Calculated properties

trigonal MgZn5Se2Te4 in #156, -1.2% biaxial strain in the (0001) plane by DD-RSH-CAM -> theoretical direct gap Eg,dir 1.879 eV
tetragonal Lu5Se4P in #139 by r2SCAN+D3(BJ) -> ΔEf -1.9 eV per atom
hexagonal Al4SiC4 by DFT-r2SCAN -> a-axis length 3.274 Å, lattice constant c 21.67 Å, mass per unit volume 3.039 g/cc, ⟨dNN⟩ 1.936 Å; vs experiment: a = 3.281, c = 21.704 Å (hexagonal wurtzite-type Al4SiC4, single crystal, XRD and TEM), density 3.03 g/cm³ (hexagonal)
tetragonal Mg2CdZnTe4 in #121 by PET-OMat-S+D3(BJ) (machine-learned potential) -> polycrystalline shear modulus in the Voigt-Reuss-Hill approximation 13.65 GPa, Young's modulus (Voigt–Reuss–Hill average) 36.79 GPa, maximum zone-centre vibrational frequency of the computational cell 282.2 1/cm, energy difference ΔE with respect to the P-4m2 ordered configuration -3.206 meV atom⁻¹, polycrystalline Poisson's ratio ν (Hill average) 0.348, longitudinal sound velocity vl (polycrystalline) 3.507 km/s
cubic TiVFeCo in #216, +1.6% biaxial strain in the (001) plane by DFT-r2SCAN (remark: doubtful) -> density of states N(E) averaged over approximately EF ± 0.2 eV 0.756 states/eV per atom, mean Fermi speed 2.749 10⁵ m/s, electron spin polarization in an energy window around EF 54.96 %, max. atomic spin moment ms 1.773 μB, strain energy per atom 5.676 meV atom⁻¹, average in-plane stress (tensile positive) 4.474 GPa
tetragonal FeCo4Zn2Sn in #123 by PBEsol+DMFT -> largest screened d-shell local moment in the paramagnetic phase 2.513 μB, max. d-shell μ_inst 2.725 μB
beta-Li3PO4 in Pmn21, -3% uniaxial strain along [100] by GW (G0W0 from PBEsol) -> theoretical band-gap energy 9.0 eV; vs experiment: unstrained Li3PO4 (Pnma): optical gap 8.37 eV (single crystal, 78 K, optical absorption edge at K = 100 cm-1)
tetragonal Ba3ScPt4 in #123 by DFT-PBEsol -> atomic volume 24 A^3/atom
rhombohedral Pb2Cd5SeTe6 in #160 by BEEF-vdW -> theoretical band-gap energy 0.0 eV
CsKZn2As2 in P-3m1 by PET-OMat-S (machine-learned potential) -> elastic stiffness c44 12.07 GPa, polycrystalline Poisson's ratio ν (Hill average) 0.204, longitudinal sound velocity vl (polycrystalline) 3.585 km/s, transverse wave speed cT in a polycrystalline solid 2.186 km/s, Debye characteristic temperature from elastic data 232.2 K
tetragonal SnCd4S2Te3 in #107 by PET-OMAD-S (machine-learned potential) (remark: without LO-TO splitting) -> highest Γ-point phonon frequency 284 1/cm
trigonal Zr3Pt2NiGe3 in #156, +1% biaxial strain in the (11-20) plane by DFT-PBEsol -> theoretical direct gap Eg,dir 1.241 eV